- GdNi₉Si₄ (space group I4/mcm): PBE+U volume 12.3 Å³ per atom
- CsLaMoO₅ (space group P4/nmm): PBEsol volume 18.6 Å³ per atom
- Co₂AlSi₂ (space group P-3m1): MACE-MPA-0 (machine-learned potential) volume 12.4 Å³ per atom
- In₂GaAlS₆ (space group P-6m2): PBE+D3(BJ) volume 21.1 Å³ per atom
- Ti₃V₂Si₃ (space group P6₃/mcm), biaxially strained by +3% in the (10-10) plane: CHGNet 0.3.0 (machine-learned potential) volume 14.9 Å³ per atom
- Sr₂AgGaO₄ (space group P4/mmm): MACE-MPA-0 (machine-learned potential) volume 15.9 Å³ per atom
- Al₂NP (space group P-6m2), pressurized to 2 GPa: PBE+D3(BJ) volume 15.5 Å³ per atom
- Cu3TeS3Cl (space group R3m), +2% biaxial strain in the (0001) plane: PET-OMAD-S (machine-learned potential) volume 19.9 Å³ per atom [experiment: unstrained Cu3TeS3Cl (R3m): volume = 20.25 Å³/atom (diffraction)]
- In₄SbP₃ (space group P-43m), biaxially strained by +2.4% in the (001) plane: LAK volume 29.9 Å³ per atom
- CsBiTi₂O₆ (space group P4/mmm): MACE-MPA-0 (machine-learned potential) volume 12.8 Å³ per atom
- PdAgCu₂ (space group P4/mmm), biaxially strained by -1.5% in the (001) plane: PBEsol volume 13.4 Å³ per atom
- Sr₂HfPbO₆ (space group Fm-3m), pressurized to 1.5 GPa: r2SCAN volume 14.3 Å³ per atom
- PtIn₄ (space group Im-3m): SevenNet-0 (machine-learned potential) volume 25.7 Å³ per atom
- TiWAl₂ (space group Cmmm): MACE-MPA-0 (machine-learned potential) volume 15.6 Å³ per atom
- SiC₁₁ (space group P-6m2): GFN1-xTB (tight binding) volume 9.9 Å³ per atom
- TaNbC2 (space group P-6m2): PBE volume 13.2 Å³ per atom
- boron monoarsenide (space group P6₃/mmc), biaxially strained by -3% in the (0001) plane: r²SCAN+rVV10 volume 17.3 Å³ per atom [experiment: unstrained BAs (F-43m): volume = 13.63 Å³/atom (diffraction)]
- VMnAl₂B₂ (space group Amm2), biaxially strained by +1% in the (001) plane: PET-OMat-S (machine-learned potential) volume 10.7 Å³ per atom
- FeCo₂Ni (space group P4/mmm): EAM (force field) volume 11.2 Å³ per atom
- elemental manganese (space group I4/mmm): LDA (remark: doubtful) volume 10.1 Å³ per atom [experiment: Mn (I-43m): volume = 12.21 Å³/atom (298 K, diffraction)]
- Ag2SiTeO6 (space group R3), +3.6% biaxial strain in the (0001) plane: MACE-MPA-0 (machine-learned potential) volume 13.3 Å³ per atom
- ScInAlN₃ (space group Imm2): PET-OMAD-S (machine-learned potential) volume 10.7 Å³ per atom
- PbCaSb4O12 (space group P-31m), +2% uniaxial strain along [1-100]: PET-MAD-S 1.6 (machine-learned potential) volume 14.2 Å³ per atom
- B2 MgAg (space group Pm-3m), biaxially strained by -1.5% in the (001) plane: EAM (force field) volume 19.7 Å³ per atom [experiment: unstrained MgAg (Pm-3m): volume = 16.85 Å³/atom (diffraction)]